Simulation summary

rhombohedral BaIrRh2In4 (R-3m), (11-20) in-plane biaxial strain of +4.5%, no out-of-plane cell relaxation
functional: DFT-r2SCAN
calculated E_gap: 0.00 eV

monoclinic In3PSb2 (Cm)
functional: mBEEF
calculated E_gap: 0.00 eV

triclinic C20H20F6O4PS12 (P-1), uniaxial [010] strain of -0.75%
functional: HSE06+D3(BJ)
calculated E_gap: 0.00 eV

In7GaAs5Sb3 (R3m)
functional: DFT-r2SCAN
calculated E_gap: 0.00 eV

rhombohedral In5As2Sb3 (R3m), keeping the Ga5As2Sb3 lattice
functional: vdW-DF-cx
calculated E_gap: 0.00 eV
experimental value: unstrained InAs0.4Sb0.6 (alloy, F-43m): optical gap 0.1 eV (298 K, approximate composition of gap minimum; may be raised by Moss-Burstein shift, optical absorption)

W2Mo4AlGa (P-1), P-1 order
functional: DFT-HSE06
calculated E_gap: 0.00 eV

Ca3Al3Sn2VO14 (P321)
functional: DFT-HSE06
calculated E_gap: 3.30 eV

Mg2SiGeO6 (C2/m)
functional: DFT-HSE06
calculated E_gap: 5.73 eV

wolframite-type NiMoO4 (P2/c), -3% biaxial strain in the (001) plane, other dimensions held
functional: DFT-HSE06
calculated E_gap: 2.74 eV
experimental value: unstrained NiMoO4 (P2/c): band gap 1.7 eV (polycrystal, 295 K, optical reflectance edge)

monoclinic GeSi7 (Cm)
functional: HSE06@PBE
calculated E_gap: 1.10 eV

monoclinic BaCaAl4O8 (Pm), -1.5% (100) biaxial strain
functional: HSE12
calculated E_gap: 6.61 eV

γ-MnS (P63mc), udud magnetic order
functional: HSE12s
calculated E_gap: 3.49 eV

rhombohedral Bi2S3 (R-3m), at p = 2 GPa
functional: TASK
calculated E_gap: 0.00 eV
experimental value: Bi2S3 (phase not stated) at ambient pressure: band gap 1.3 eV (direct, approximate)

rhombohedral Ga3Al2P4As (R3m), +1.5% (0001) biaxial strain
functional: DFT-HSE06
calculated E_gap: 2.05 eV

monoclinic PbVO3 (P21/m), AFM, alternating (010) planes
functional: ωB97X
calculated E_gap: 8.17 eV

tetragonal Pt8Sn (I4/mmm), +1.6% (110) biaxial strain
functional: v2-sregTM
calculated E_gap: 0.00 eV

monoclinic HfZr2NbTe8 (P2/m)
functional: rVV10
calculated E_gap: 0.00 eV

triclinic C7H5NO5 (P-1), -1.5% (001) biaxial strain
functional: r2SCANh
calculated E_gap: 3.39 eV

triclinic C10H10CuN2S8 (P-1)
functional: HISS+SOC
calculated E_gap: 0.00 eV

monoclinic Zr2Hf2S7Se (Cm), at p = 4 GPa
functional: DFT-r2SCAN
calculated E_gap: 0.48 eV

tetragonal Ti4RuRh (P4/mmm)
functional: DFT-HSE06
calculated E_gap: 0.00 eV

cubic Zr4Rh4SbAs3 (P-43m), uniaxial [001] strain of -2.25%
functional: DFT (LDA)
calculated E_gap: 1.08 eV

cubic TiTe2 (Pa-3)
functional: rev-vdW-DF2
calculated E_gap: 0.00 eV
experimental value: TiTe2 (P-3m1): band gap 0 eV (metallic, no gap)

tetragonal CaInZnSi2 (I-4m2)
functional: DFT (LDA)
calculated E_gap: 0.00 eV

monoclinic HfSiGe2O8 (C2/m), 33% unlike-species pairs, C2/m ordering
functional: DFT-HSE06
calculated E_gap: 3.52 eV

tetragonal FeCo2Ni (I-4m2), -0.8% (001) biaxial strain
functional: DFT-HSE06
calculated E_gap: 0.00 eV

orthorhombic Ta2Zn (Fmmm), uniaxial [010] strain of -1%
functional: WC
calculated E_gap: 0.00 eV

orthorhombic Ga2BiSbO8 (Immm), keeping the In2BiSbO8 lattice
functional: DFT-HSE06
calculated E_gap: 0.43 eV

rhombohedral La4Se3 (R-3m)
functional: vdW-DF
calculated E_gap: 0.00 eV

C4Br4S3 (P-1)
functional: rVV10
calculated E_gap: 1.02 eV

rhombohedral CrMnCo4Al2 (R-3m)
functional: DFT-HSE06
calculated E_gap: 0.00 eV

monoclinic K3AsP2 (C2/c), uniaxial [100] strain of +0.8%
functional: DFT-HSE06
calculated E_gap: 1.23 eV